Task: estimate the PET-MAD-S 1.6 (machine-learned potential) result for Nb8Ru (I4/mmm).
Answer: volume 17.6 Å³ per atom

Task: estimate the GGA-PBEsol result for cubic MoCr₄Mg (F-43m).
Answer: formation energy 0.17 eV per atom

Q: What does r²SCAN give for monoclinic BaSbAs (P2₁/m) (+0.5% uniaxial strain along [001])?
A: The lattice constant a is 4.651 Å, the lattice constant b is 4.336 Å, the lattice constant c is 10.01 Å, the density is 5.615 g/cm³, the mean distance to the nearest neighbour is 2.958 Å and the shortest distance from Sb to its first shell of neighbours is 2.904 Å.

Q: What does r²SCAN give for tetragonal BaGa₂HfO₆ (P4/mmm)?
A: The volume is 11.3 Å³ per atom.

Q: What does r²SCAN give for rhombohedral Fe₅CoNi (R3m) (+1.5% biaxial strain in the (10-10) plane)?
A: The density of states within about 0.2 eV of the Fermi level is 0.809 states/eV per atom, the spin polarisation near the Fermi level is -68.57 % and the largest spin moment on one atom is 2.771 μB.

Experiment gives LiPt2 (Fd-3m) a volume of 18.29 Å³/atom (diffraction).
Q: What does OFR2 give for cubic LiPt₂ (Fd-3m)?
A: The volume is 16.5 Å³ per atom.

Task: estimate the GGA-PBEsol result for monoclinic CoCu₆Al₇ (P2/m) (-1.5% biaxial strain in the (001) plane).
Answer: energy relative to the unstrained cell 3.420 meV/atom and mean in-plane stress, positive in tension -2.939 GPa

Q: What does rVV10 give for triclinic C₇H₇IO₄ (P-1)?
A: The bulk modulus is 14 GPa.

Q: What does optPBE-vdW give for SnY4S7 (P-3m1)?
A: The volume is 26.0 Å³ per atom.

Q: What does DFT-LDA give for tetragonal AlMo₈ (I4/mmm)?
A: The density of states within about 0.2 eV of the Fermi level is 0.560 states/eV per atom.

Q: What does HSE12s give for cubic TiSi (Pm-3m)?
A: The density of states within about 0.2 eV of the Fermi level is 0.982 states/eV per atom and the mean Fermi velocity is 3.794 10⁵ m/s.

Task: estimate the HSE result for Cu6S5Se (R3m).
Answer: calculated band gap 0.00 eV

Q: What does WC give for tetragonal Ti₂CrZn (P4/mmm)?
A: The density of states within about 0.2 eV of the Fermi level is 0.990 states/eV per atom and the mean Fermi velocity is 2.749 10⁵ m/s.

Q: What does GGA-PBEsol give for tetragonal CrPt₄AuP (P4/mmm)?
A: The elastic constant C13 is 171.5 GPa, the elastic constant C33 is 319.6 GPa, the elastic constant C44 is 49.67 GPa, the largest spin moment on one atom is 3.341 μB, the Poisson's ratio (Hill average) is 0.376 and the longitudinal speed of sound in a polycrystal is 4.289 km/s.

Q: What does r²SCAN give for tetragonal ScCrFe₂C (P4/mmm)?
A: The density of states within about 0.2 eV of the Fermi level is 0.687 states/eV per atom, the spin polarisation near the Fermi level is -40.67 % and the largest spin moment on one atom is 2.377 μB.

Q: What does r2SCAN+rVV10 give for tetragonal Nb₂Se (P4/nmm) (-1% biaxial strain in the (001) plane)?
A: The calculated band gap is 0.00 eV.

Task: estimate the HSE result for rhombohedral MgLu₂HfO₆ (R3).
Answer: onset of strong absorption (10 per μm) 6.888 eV, reflectance at 589 nm 10.92 %, refractive index at 589 nm 1.987, extinction coefficient at 589 nm 0.000, refractive index at 193 nm 2.536 and extinction coefficient at 193 nm 0.033

Q: What does r2SCAN+rVV10 give for NbPt2S4Te2 (C2/m)?
A: The calculated band gap is 0.00 eV.

Q: What does HSE06+D3(BJ) give for triclinic C₈H₂₁NO₄Se (P-1) (on the lattice of C8H21NO4S)?
A: The calculated band gap is 5.87 eV.

Task: estimate the r2SCAN-L result for cubic VCrMnGe (F-43m) (-1.2% uniaxial strain along [110]) (remark: doubtful).
Answer: magnetic moment 0.50 μB per atom

Task: estimate the DD-r2SCANH result for rhombohedral Ti₂PtNiGe₂ (R3m).
Answer: calculated smallest direct gap 1.547 eV

Task: estimate the MEAM (force field) result for MoPt2 (Immm) (-1% biaxial strain in the (010) plane).
Answer: energy relative to the unstrained cell 3.183 meV/atom and mean in-plane stress, positive in tension -3.467 GPa

Task: estimate the r2SCAN+D3(BJ)-ATM result for monoclinic BaSbTe₂F (P2₁/c).
Answer: hole mass (harmonic mean over directions) 0.505 m_e

Q: What does rVV10 give for monoclinic P₄S₉ (P2₁/c) (+1% uniaxial strain along [100]) (remark: doubtful)?
A: The electron effective mass is 1.62 electron masses.